First-principles data

crystal, space group, system, functional, remark, result, experiment
NbTaSi2, No. 123, lattice parameters set to HfTaSi2 values, r²SCAN+rVV10, -, DOS near E_F (about ±0.2 eV) 0.616 states/eV per atom; mean Fermi velocity ⟨v_F⟩ 5.754 10⁵ m/s, -
SiGe, P63/mmc, at 2 GPa, DFT-r2SCAN, -, average volume per atom 17 Å³/atom, -
marcasite FeS2, Pnnm, "+2% biaxial strain in the (001) plane, other dimensions held", DFT-PBE, -, "calculated direct gap E_g,dir 0.996 eV", -
LiF2H, R-3m, +2% biaxial strain in the (0001) plane, PET-OMat-S (machine-learned potential), -, average volume per atom 9 Å³/atom, -
GaAlN2, No. 156, -1.2% (0001) biaxial strain, LAK, -, hole conductivity effective mass (directional harmonic mean) 0.755 m0, -
wurtzite InN, -, "[0001], [1-100] shear strain component = +2.4%", DFT-PBEsol, -, wavenumber of the lowest-lying optical phonon at the Brillouin zone centre (negative if imaginary) 83.48 1/cm, -
TaMoN2, No. 123, -, DFT (LDA), -, average volume per atom 10 Å³/atom, -
hexagonal-diamond Ge, No. 194, -, GFN1-xTB (tight binding), -, average volume per atom 24 Å³/atom, "Ge (Fd-3m): volume 22.64 Å³/atom (298 K, diffraction)"
RbKBrI, No. 123, +1.2% (001) biaxial strain, DFT-PBE, -, hole conductivity effective mass (directional harmonic mean) 1.336 m0; energy relative to the unstrained structure 1.044 meV/atom; mean in-plane stress σ_∥ (positive = tensile) 0.317 GPa, -
RuNi3Si8, P4/mmm, -, TPSS, -, calculated band gap 0.0 eV, -
Gd3Co2B6, No. 176, -, PBE+U, -, net magnetic moment μ 2.0 μB/atom, -
Ba3GeS4, No. 221, -, optB88-vdW, without LO-TO splitting, highest Γ-point phonon frequency 210 1/cm, -
RuNiGe2, P21/m, -1.2% biaxial strain in the (001) plane, rSCAN, -, average volume per atom 14 Å³/atom, -
Ag3In4Bi, No. 6, -, PET-OMat-S (machine-learned potential), -, heat of formation 0.0 eV atom⁻¹, -
MnFePtNi9, No. 99, -, DFT-PBEsol, -, a 3.535 Å; c lattice constant 10.61 Å; mass density 10.45 g/cm³; average distance from each atom to its closest neighbor 2.471 Å, -
SnGeO4, Pnc2, -, revTPSS, -, electron band mass 0.18 m0, -